Simulation summary

Within LAK, SrCaPd4P4 (Cmmm) (remark: doubtful: it includes the strain energy of another functional's geometry) is found to have an E_f of -0.76 eV/atom.

Within PET-OMat-S (machine-learned potential), D022 hafnium trialuminide (I4/mmm) is found to have a volume of 17.3 A^3/atom.

cubic LiGaGe (F-43m) was studied in PET-OMAD-S (machine-learned potential), where its volume equals 17.5 A^3/atom. As measured, LiGaGe (P63mc) has a volume of 17.07 Å³/atom (diffraction).

tetragonal NbMo5Pt2 (P-4m2) was studied in LDA+SOC, where its average DOS within approximately ±0.2 eV of the Fermi level equals 1.105 states/eV per atom.

tetragonal lead titanate ((001) biaxial strain, ε = +0.8%) was studied in GW (G0W0@PBE), where its calculated lowest direct band-gap energy E_dir equals 3.896 eV.

Within GW (G0W0@PBE), hexagonal BN (boron nitride) (P-6m2) is found to have a calculated energy band gap of 5.96 eV. In the lab, BN (P-6m2) shows an optical gap of 6.04 eV (deep-UV cryogenic micro-photoluminescence of the exciton).

Within HSE06@PBE, tetragonal AlB2N2P (I-4m2) ((001) biaxial strain, ε = +1.2%) is found to have a calculated lowest direct band-gap energy E_dir of 2.218 eV.

Within PET-OMAD-S+D3(BJ) (machine-learned potential), tetragonal ordered CdS0.5Te0.5 (P-4m2) is found to have a volume of 28.2 A^3/atom.

Within MACE-MPA-0 (machine-learned potential), SnGe (F-43m) (+1.6% biaxial strain in the (001) plane) is found to have a volume of 28.8 A^3/atom.

Within PET-OMat-S (machine-learned potential), trigonal SrMg2Sb2 (P-3m1) is found to have a κl,avg (300 K) of 5.257 W m-1 K-1, a 300 K lattice thermal conductivity (LTC) transverse to the c axis of 5.395 W m-1 K-1, a c-axis κ_lat at 300 K of 4.982 W m-1 K-1 and a directionally averaged lattice thermal conductivity at 300 K without isotope scattering of 5.321 W m-1 K-1.

Within PBE+D3(BJ), rock-salt RbCl (Fm-3m) (at 1 GPa) is found to have a volume of 34.5 A^3/atom. In the lab, RbCl (Fm-3m) at ambient pressure shows a volume of 35.63 Å³/atom (diffraction).

Within DFT-PBEsol, B1 tantalum carbide (8 GPa) is found to have a λe-ph of 0.709 and an electron MFP at 300 K of 5.292 nm. Experimentally, TaC (Fm-3m) at ambient pressure has an electron–phonon coupling constant of 0.62.

Pd (palladium) ((001) biaxial strain, ε = +1.5%) was studied in WC, where its volume equals 14.8 A^3/atom. In experiments on unstrained Pd (Fm-3m), the volume is 14.71 Å³/atom (diffraction).

InB2N3 (P3m1) was studied in DFT-PBEsol (remark: doubtful), where its linear expansion coefficient α∥c at 300 K equals -0.269 ppm/K.

Within PET-MAD-S 1.6+D3(BJ) (machine-learned potential), cubic Ca3PCl3 (Pm-3m) ((001) biaxial strain, ε = -3%) is found to have an E_strained − E_unstrained of 18.40 meV atom⁻¹ and a mean in-plane stress σ∥ (positive = tensile) of -4.153 GPa.

hexagonal MoTiN2 (P-6m2) (with the lattice vectors of HfTiN2) was studied in DFT-PBEsol, where its ρλ perpendicular to the c-axis equals 8.721 10⁻¹⁶ Ω m² and its out-of-plane (c-axis) ρλ product equals 7.952 10⁻¹⁶ Ω m².

Within DFT (r2SCAN), cubic TaWNb2 (F-43m) is found to have an average DOS within approximately ±0.2 eV of the Fermi level of 1.037 states/eV per atom and a mean Fermi speed of 6.189 10⁵ m/s.

trigonal TaNbC (P3m1) (1/1 superlattice) was studied in DFT (r2SCAN), where its volume equals 14.0 A^3/atom.

Within DFT-PBEsol, tetragonal RuNiSi4 (P4/mmm) is found to have a calculated density of 5.429 g/cm^3, a mean nearest-neighbour distance of 2.354 Å, a unit-cell parameter a of 3.840 Å, a cell parameter along the c axis of 5.643 Å and a mean Ru-site bond distance (CN = 8) of 2.428 Å.

cubic Mo3Ag (Pm-3m) was studied in EAM (force field), where its lowest q = 0 optical phonon frequency ν_opt (minus sign if imaginary) equals 130.8 1/cm.

Within DFT-PBEsol, rhombohedral ordered Mg0.5Zn0.5Se (R-3m) (sheared by +1.12% between the [11-20] and [0001] axes) is found to have a lowest q = 0 optical phonon frequency ν_opt (minus sign if imaginary) of 54.01 1/cm.

fluorite-type AuGa2 (uniaxial [001] strain of +1.2%) was studied in DFT (r2SCAN), where its lowest q = 0 optical phonon frequency ν_opt (minus sign if imaginary) equals 133.4 1/cm.

Within DFT-PBEsol, Cu (Fm-3m) is found to have a bulk modulus K of 168 GPa. Experiment gives it a bulk modulus of 139 GPa (fcc, synchrotron powder XRD under pressure).

cubic C (carbon) (Fd-3m) was studied in PET-OMAD-S+D3(BJ) (machine-learned potential), where its volume equals 5.6 A^3/atom. Experimentally, it has a volume of 5.67 Å³/atom (313 K, diffraction).

Within DFT (LDA), cubic Ba4Cl5F3 (P-43m) (remark: doubtful) is found to have a hole effective mass mh* harmonically averaged over directions of 1.561 m_e.

Within PET-OMat-S (machine-learned potential), tetragonal TaRhCo2 (P4/mmm) is found to have a lowest q = 0 optical phonon frequency ν_opt (minus sign if imaginary) of 135.4 1/cm.

Within DFT-PBEsol, rhombohedral RbLaS2 (R-3m) is found to have a single-crystal elastic constant C33 of 61.20 GPa, a single-crystal elastic constant C44 of 22.07 GPa, a Poisson's ratio (Hill) of 0.262, a longitudinal wave speed cL in a polycrystal of 4.212 km s⁻¹, a shear sound speed (polycrystalline) of 2.393 km s⁻¹ and a Debye temperature ΘD from the average sound velocity of 255.7 K.

Within HSE06@PBE, Be2C (Fm-3m) (-1.5% biaxial strain in the (001) plane) is found to have a calculated lowest direct band-gap energy E_dir of 5.029 eV.

Within DFT-PBEsol, CaF2 (Fm-3m) (-1% biaxial strain in the (001) plane) is found to have a volume of 13.1 A^3/atom. Measurements on unstrained CaF2 (Fm-3m) find a volume of 13.58 Å³/atom (diffraction).

Within DFT-PBEsol, cubic rhenium trioxide (Pm-3m) is found to have an average DOS within approximately ±0.2 eV of the Fermi level of 0.216 states/eV per atom and a mean Fermi speed of 8.772 10⁵ m/s.

cubic SiC7 (P-43m) was studied in DFT-PBEsol, where its Hill-averaged shear modulus GH equals 342.3 GPa, its VRH-averaged elastic modulus E equals 773.8 GPa, its highest Γ-point phonon frequency of the simulation cell equals 1220 1/cm, its mixing enthalpy (reference states: Si and C, both in space group Fd-3m) equals 421.2 meV atom⁻¹, its Poisson's ratio (Hill) equals 0.130 and its Vickers hardness (empirical model) equals 51.69 GPa.

B2 ScAg (Pm-3m) (uniaxial [001] strain of +3%) was studied in DFT-PBE, where its average DOS within approximately ±0.2 eV of the Fermi level equals 0.884 states/eV per atom, its mean Fermi speed equals 4.195 10⁵ m/s, its orientationally averaged unscreened plasma frequency equals 4.841 eV, its in-plane Drude plasma frequency equals 4.777 eV, its unscreened plasma frequency along c equals 4.966 eV and its bulk resistivity × MFP, directional mean equals 10.46 10⁻¹⁶ Ω m².